Simulation summary

Q: What does DFT (PBEsol) give for AgTe2S (Cm)?
A: The lowest q = 0 optical phonon frequency ν_opt (minus sign if imaginary) is 54.69 1/cm and the conduction-electron mean free path at 300 K is 2.611 nm.

Task: estimate the MACE-MPA-0 (machine-learned potential) result for BAl3Sb4 (R3m) (at 1 GPa).
Answer: lowest q = 0 optical phonon frequency ν_opt (minus sign if imaginary) 42.18 1/cm

Task: estimate the r2SCAN meta-GGA result for Rb2Ca2SbBi (P4mm, tetragonal) (uniaxial [100] strain of +1.5%).
Answer: lowest q = 0 optical phonon frequency ν_opt (minus sign if imaginary) 42.41 1/cm, average high-frequency dielectric constant 5.754 and polarization-averaged long-wavelength refractive index 2.399

Q: What does r2SCAN meta-GGA give for Ag4CuZn (C2/m, monoclinic)?
A: The lowest q = 0 optical phonon frequency ν_opt (minus sign if imaginary) is 45.46 1/cm.

Q: What does DFT (PBEsol) give for Ti2ScMgN (P4/mmm, tetragonal)?
A: The lowest q = 0 optical phonon frequency ν_opt (minus sign if imaginary) is 225.4 1/cm, the phonon-limited in-plane resistivity ρab at 300 K is 31.77 micro-ohm cm, the 300 K lattice-scattering resistivity along c is 22.62 micro-ohm cm, the λe-ph is 0.276 and the conduction-electron mean free path at 300 K is 5.558 nm.

Q: What does HISS give for Ni6SiSb (P4/mmm, tetragonal)?
A: The lowest q = 0 optical phonon frequency ν_opt (minus sign if imaginary) is 123.2 1/cm.

Task: estimate the HSE06 hybrid DFT result for AlNiCo2 (P4/mmm, tetragonal).
Answer: lowest q = 0 optical phonon frequency ν_opt (minus sign if imaginary) 175.1 1/cm

Q: What does HSE06 hybrid DFT give for Ti2PdB2 (Cmmm)?
A: The lowest q = 0 optical phonon frequency ν_opt (minus sign if imaginary) is 175.9 1/cm.

Task: estimate the r2SCAN meta-GGA result for In5N3As2 (C2, monoclinic).
Answer: lowest q = 0 optical phonon frequency ν_opt (minus sign if imaginary) 74.54 1/cm

Q: What does HSE06 hybrid DFT give for SnZn2Cs2Te4 (C2/m, monoclinic)?
A: The lowest q = 0 optical phonon frequency ν_opt (minus sign if imaginary) is 38.45 1/cm.

Task: estimate the rVV10 result for arsenic trifluoride (Pna21, orthorhombic).
Answer: lowest q = 0 optical phonon frequency ν_opt (minus sign if imaginary) 32.97 1/cm

Q: What does HSE06 hybrid DFT give for Pb2Cu2ScCa (P-3m1, trigonal)?
A: The lowest q = 0 optical phonon frequency ν_opt (minus sign if imaginary) is 53.63 1/cm.

Task: estimate the CHGNet 0.3.0 (machine-learned potential) result for In3Al3NP5 (P3m1) (+1.5% uniaxial strain along [1-100], other dimensions held).
Answer: lowest q = 0 optical phonon frequency ν_opt (minus sign if imaginary) 17.69 1/cm

Q: What does optPBE-vdW give for In6NP4As (P3m1) (at 1 GPa)?
A: The lowest q = 0 optical phonon frequency ν_opt (minus sign if imaginary) is 31.47 1/cm.

Q: What does r2SCAN meta-GGA give for Sn2Cu2Ni (P-6m2, hexagonal) ([1-100]–[0001] shear strain: +2.4%)?
A: The lowest q = 0 optical phonon frequency ν_opt (minus sign if imaginary) is 85.86 1/cm.

Q: What does PBEsol+D3(BJ) give for AgSbF6 (R-3) (at 3 GPa)?
A: The lowest q = 0 optical phonon frequency ν_opt (minus sign if imaginary) is 78.75 1/cm.

Task: estimate the DFT (PBEsol) result for AlGaInAs3 (Cc, monoclinic) (with the lattice vectors of InGaAlP3).
Answer: lowest q = 0 optical phonon frequency ν_opt (minus sign if imaginary) 33.79 1/cm

Task: estimate the r2SCAN meta-GGA result for Zr2As (I4/mmm, tetragonal) (uniaxial [001] strain of +2%).
Answer: lowest q = 0 optical phonon frequency ν_opt (minus sign if imaginary) 96.79 1/cm

Q: What does HSE06 hybrid DFT give for VAu3S3Se (R3m, rhombohedral)?
A: The lowest q = 0 optical phonon frequency ν_opt (minus sign if imaginary) is 27.80 1/cm.

Q: What does MEAM (force field) give for L10 iron platinum (P4/mmm, tetragonal) (uniaxial [100] strain of +1%)?
A: The lowest q = 0 optical phonon frequency ν_opt (minus sign if imaginary) is 174.4 1/cm.

Q: What does r2SCAN meta-GGA give for Hf2ZrN (Cmmm) (+2.4% uniaxial strain along [010], other dimensions held)?
A: The lowest q = 0 optical phonon frequency ν_opt (minus sign if imaginary) is 105.2 1/cm.

Task: estimate the PET-MAD-S 1.6 (machine-learned potential) result for InBAl6N8 (P3m1, trigonal).
Answer: lowest q = 0 optical phonon frequency ν_opt (minus sign if imaginary) 63.97 1/cm

Q: What does DFT (PBEsol) give for HfTiN2 (Pmmn)?
A: The lowest q = 0 optical phonon frequency ν_opt (minus sign if imaginary) is 127.9 1/cm.

Q: What does r2SCAN+rVV10 give for Sn2S3Se (Pm, monoclinic)?
A: The lowest q = 0 optical phonon frequency ν_opt (minus sign if imaginary) is 72.26 1/cm.

Q: What does r2SCAN meta-GGA give for Pd5Ge (R32, rhombohedral) (with the lattice vectors of Pd5Sn)?
A: The lowest q = 0 optical phonon frequency ν_opt (minus sign if imaginary) is -26.84 1/cm.

Q: What does PET-OMat-S (machine-learned potential) give for AgHg2AlTe4 (I-42m) (at 1.5 GPa)?
A: The lowest q = 0 optical phonon frequency ν_opt (minus sign if imaginary) is 22.96 1/cm.

Task: estimate the DFT (PBEsol) result for NiMg2N2 (C2/m, monoclinic) (biaxially strained by +1.5% in the (001) plane).
Answer: lowest q = 0 optical phonon frequency ν_opt (minus sign if imaginary) 135.9 1/cm

Experiment gives unstrained Si (Ia-3) a thermal conductivity of 20 W/(m K) (polycrystal, 300 K, measured total).
Q: What does DFT (PBEsol) give for BC8 silicon (biaxially strained by +0.5% in the (110) plane) (remark: metallic, and in good metals electrons carry most of the heat; the lattice part leaves out scattering by electrons, so may be too high)?
A: The lowest q = 0 optical phonon frequency ν_opt (minus sign if imaginary) is 150.1 1/cm, the mean κ_lat (T = 300 K) is 15.37 W m-1 K-1 and the direction-averaged lattice contribution to the thermal conductivity at 300 K with every element isotopically pure is 15.64 W m-1 K-1.

Q: What does HSE06 hybrid DFT give for CdLiRbF6 (P312, trigonal) (remark: doubtful: a missing or small moment may come from starting with too little spin, or none)?
A: The lowest q = 0 optical phonon frequency ν_opt (minus sign if imaginary) is -344.9 1/cm.

Task: estimate the HSE06 hybrid DFT result for CrReB2 (Amm2, orthorhombic).
Answer: lowest q = 0 optical phonon frequency ν_opt (minus sign if imaginary) 178.2 1/cm

Q: What does DFT (PBEsol) give for Mg6SSe5 (C2/m)?
A: The lowest q = 0 optical phonon frequency ν_opt (minus sign if imaginary) is 104.2 1/cm, the average high-frequency dielectric constant is 6.489, the mean κ_lat (T = 300 K) is 5.505 W m-1 K-1, the direction-averaged lattice contribution to the thermal conductivity at 300 K with every element isotopically pure is 5.586 W m-1 K-1 and the polarization-averaged long-wavelength refractive index is 2.547.

Q: What does DFT (PBEsol) give for GaCuBe2Te4 (I-42m, tetragonal)?
A: The lowest q = 0 optical phonon frequency ν_opt (minus sign if imaginary) is 73.26 1/cm, the average high-frequency dielectric constant is 9.911 and the polarization-averaged long-wavelength refractive index is 3.148.